Simulation summary

We ran rMS-RPBEl on Mo5W4Al (P4/mmm) (on the lattice of Ta5W4Al) and found that its calculated band gap is 0.00 eV. When Rb4BeAsP (R3m) is calculated with DFT-PBEsol, the frequency of the lowest Γ-point optical mode (negative values denote imaginary frequencies) is 38.27 cm^-1. When Co3Pd2Ni (Imma) is calculated with r²SCAN+rVV10, the net spin moment is 1.24 μ_B/atom. When Ba3La3YO9 (R3) is calculated with DFT-HSE06, the calculated band gap is 4.51 eV. When Pd7Sn3 (C2/m) (biaxial ε_∥ = +2%, (001) plane) is calculated with r²SCAN+SOC, the N(E) within ~0.2 eV of E_F is 0.409 states/eV per atom. We ran DFT-PBEsol on Mg2ScTiIr2Zn2 (P-4m2) (constrained to the Mg2TiVIr2Zn2 lattice) and found that its N(E) within ~0.2 eV of E_F is 0.608 states/eV per atom, its polycrystalline shear modulus in the Voigt-Reuss-Hill approximation is 59.63 GPa, its aggregate Young's modulus Y (VRH) is 160.6 GPa, its single-crystal elastic constant C11 is 287.7 GPa, its single-crystal elastic constant C12 is 79.43 GPa and its single-crystal elastic constant C13 is 156.1 GPa. When YRu2BP (Cmcm) is calculated with DFT-HSE06, the volume is 14.7 Å3/atom. We ran WC on MgCdZnSe3 (P63mc) (external pressure of 6 GPa) and found that its calculated band gap is 1.13 eV. We ran DFT-r2SCAN on HfZrZn2Ga4 (I4/mmm) (+0.5% biaxial strain in the (110) plane) and found that its N(E) within ~0.2 eV of E_F is 0.241 states/eV per atom, its strain-induced change in total energy is 0.563 meV atom⁻¹ and its direction-averaged in-plane stress σ_ip (positive for tension) is 1.217 GPa. When CdMg7S6Se2 (P3m1) is calculated with SevenNet-l3i5 (machine-learned potential), the polycrystalline shear modulus in the Voigt-Reuss-Hill approximation is 17.50 GPa, the aggregate Young's modulus Y (VRH) is 47.20 GPa, the single-crystal elastic constant C11 is 77.34 GPa, the single-crystal elastic constant C12 is 43.39 GPa, the single-crystal elastic constant C13 is 34.82 GPa and the single-crystal elastic constant C33 is 86.73 GPa. We ran SOGGA11 on CoWSb2 (P63/mmc) (remark: without LO-TO splitting) and found that its highest Γ-point phonon frequency is 221 cm^-1. When CdPb3S2SeTe (I4mm) is calculated with revTPSS (remark: doubtful: it includes the strain energy of another functional's geometry), the ΔE_f is -0.46 eV/atom. When NiFe3O6 (Cmmm) (uniaxial ε_[001] = -4.5%, ε_⊥ = 0) is calculated with DFT-HSE06, the N(E) within ~0.2 eV of E_F is 0.097 states/eV per atom, the spin polarization near E_F is -66.18 %, the maximum local spin moment is 4.070 μB, the strain-induced change in total energy is 24.99 meV atom⁻¹ and the uniaxial stress (+ tensile, − compressive) is -17.77 GPa. When Cu6InSn (P-6m2) is calculated with DFT-r2SCAN, the bulk elastic modulus is 122 GPa. When MgSc2Ge2 (P4/mbm) is calculated with PET-MAD-S 1.6 (machine-learned potential) (remark: without LO-TO splitting), the highest Γ-point phonon frequency is 294 cm^-1. We ran MACE-MPA-0 (machine-learned potential) on PdIn2 (I4/mcm) and found that its polycrystalline shear modulus in the Voigt-Reuss-Hill approximation is 25.15 GPa, its aggregate Young's modulus Y (VRH) is 67.11 GPa, its single-crystal elastic constant C11 is 104.4 GPa, its single-crystal elastic constant C12 is 62.35 GPa, its single-crystal elastic constant C13 is 44.82 GPa and its single-crystal elastic constant C33 is 97.25 GPa. We ran DFT-PBEsol on GdMnSi (P4/nmm) and found that its net spin moment is 3.08 μ_B/atom. When it is measured, the saturation moment per atom is 1.7 μB (PbFCl type, 77 K, magnetisation). When Nb2Ta2SSe7 (P3m1) is calculated with PET-OMAD-S (machine-learned potential) (remark: doubtful: it includes the strain energy of another functional's geometry), the ΔE_f is -0.87 eV/atom. We ran MACE-MPA-0 (machine-learned potential) on half-Heusler MnPtSn and found that its volume is 20.5 Å3/atom. In experiments on MnPtSn (F-43m), the volume is 20.47 Å³/atom (diffraction). We ran DFT-HSE06 on MgBeMn2Te4 (Cm) (uniaxial [010] strain of +1.5%) and found that its net spin moment is 0.00 μ_B/atom. We ran OFR2 on TiFeIr6 (P-6m2) (remark: not the ground state) and found that its net spin moment is 0.30 μ_B/atom. When PrAg3Sb2 (P-3m1) is calculated with DFT-PBEsol, the N(E) within ~0.2 eV of E_F is 1.262 states/eV per atom, the spin polarization near E_F is 91.54 % and the maximum local spin moment is 2.014 μB. We ran r²SCAN+D3(BJ) on WMoS2Se2 (P-6m2) and found that its ΔE_f is -0.82 eV/atom. When Al4CO4 (Cmc21) is calculated with DFT-HSE06, the electron effective mass is 0.39 mₑ. When Mg4Be3S6Se (R3m) is calculated with DFT-r2SCAN, the directional harmonic mean hole mass ⟨1/m_h*⟩⁻¹ is 0.673 mₑ. We ran SevenNet-0 (machine-learned potential) on FeCo2Ga (Fm-3m) (external pressure of 6 GPa) and found that its bulk elastic modulus is 191 GPa. We ran DFT-HSE06 on Sr3SnGe5P6 (Cm) and found that its calculated band gap is 0.28 eV. When Cu3Se2 (R32) is calculated with DFT-HSE06, the frequency of the lowest Γ-point optical mode (negative values denote imaginary frequencies) is 102.5 cm^-1. When anti-CdI2-type Ti2O (P-3m1) (uniaxial [0001] strain of +0.5%) is calculated with DFT-PBEsol, the volume is 11.9 Å3/atom. When MgPdAu6 (I4/mmm) (biaxial ε_∥ = -2.4%, (001) plane) is calculated with PET-OMat-S (machine-learned potential), the volume is 17.3 Å3/atom. When Ca2GeSe4 (P21/m) is calculated with DFT-HSE06, the calculated lowest direct bandgap is 2.147 eV. We ran DFT-PBEsol on Nb5Ga2C3 (R-3m) and found that its ΔE_f is -0.64 eV/atom.